DFT results

Pd replacing In in In₂S₃ (indium(III) sulfide) (R-3c) (dopant: Pd, 25%) was studied in DFT-r2SCAN, where its lattice parameter a equals 6.492 Å, its cell length c equals 17.39 Å, its mean dopant-site bond length (CN = 6) equals 2.453 Å and its relative change in volume per atom equals -5.202 %.
Within DFT-PBEsol, a (110)-oriented slab of Y₂PtIn (thickness ≈ 10 Å, indices referred to the ordered cell) is found to have a lattice parameter a of 4.920 Å, a b-axis lattice constant of 7.641 Å, an average nearest-neighbor distance ⟨dNN⟩ of 2.933 Å and a z_max − z_min of the atomic positions of 7.518 Å.
Within DFT-r2SCAN, vanadium replacing Zr (6-fold site) in Zr₃W₃Al₂C₄ (P-3m1) (1 of 12 replaced) is found to have a lattice parameter a of 3.126 Å, a cell length c of 19.26 Å, a mean dopant-site bond length (CN = 6) of 2.216 Å and a relative change in volume per atom of -1.183 %.
Within DFT-PBEsol, SrCuSn₂ (Cmcm) is found to have a lattice parameter a of 4.538 Å, a b-axis lattice constant of 19.26 Å, a cell length c of 4.521 Å, a calculated density of 6.532 g/cm3, an average nearest-neighbor distance ⟨dNN⟩ of 2.800 Å and a separation of the closest pair of atoms of 2.544 Å. As measured, it has a = 4.57, b = 19.55, c = 4.52 Å (diffraction, on the paper's own axes).
Within DFT-HSE06, ordered Ba₀.₅Sr₀.₅O (P4/mmm) is found to have a lattice parameter a of 3.793 Å, a cell length c of 5.358 Å, a calculated density of 5.536 g/cm3, an average nearest-neighbor distance ⟨dNN⟩ of 2.679 Å and a mean interatomic distance between oxygen and its 6 nearest neighbouring atoms of 2.681 Å.
Within DFT-HSE06, Mg replacing Pt in PtS (platinum monosulfide) (P4₂/mmc) (dopant: Mg, 12.5%) is found to have a lattice parameter a of 3.523 Å, a cell length c of 6.117 Å, a mean dopant-site bond length (CN = 4) of 2.469 Å and a relative change in volume per atom of 2.030 %.
Al2B4N3P3 (C222) was studied in DFT-r2SCAN, where its lattice parameter a equals 4.509 Å, its b-axis lattice constant equals 13.44 Å and its cell length c equals 4.053 Å.
Pd substituting for Nb in Nb3Ir (Pm-3n) (1 in 24) was studied in DFT-r2SCAN, where its lattice parameter a equals 5.138 Å, its mean dopant-site bond length (CN = 14) equals 2.983 Å and its relative change in volume per atom equals -0.718 %.
Within DFT-PBEsol, ZnGaSnSb₃ (Imm2) is found to have a lattice parameter a of 4.414 Å, a b-axis lattice constant of 4.435 Å, a cell length c of 18.57 Å, a calculated density of 5.655 g/cm3, an average nearest-neighbor distance ⟨dNN⟩ of 2.666 Å and a separation of the closest pair of atoms of 2.612 Å.
Within DFT-r2SCAN, MgRh₃In₂ (P-3m1) is found to have a lattice parameter a of 4.481 Å, a cell length c of 5.474 Å, a calculated density of 9.813 g/cm3, an average nearest-neighbor distance ⟨dNN⟩ of 2.717 Å and a separation of the closest pair of atoms of 2.707 Å.
In4P3Sb (P1) was studied in DFT-r2SCAN, where its lattice parameter a equals 4.279 Å, its b-axis lattice constant equals 7.428 Å and its cell length c equals 14.69 Å.
Within DFT-r2SCAN, Si replacing B (site 5 of 7) in B₇N₄P₃ (Imm2) (dopant: Si, 7.14%) is found to have a lattice parameter a of 2.873 Å, a b-axis lattice constant of 2.869 Å, a cell length c of 28.97 Å, a mean dopant-site bond length (CN = 4) of 2.077 Å and a relative change in volume per atom of 4.008 %.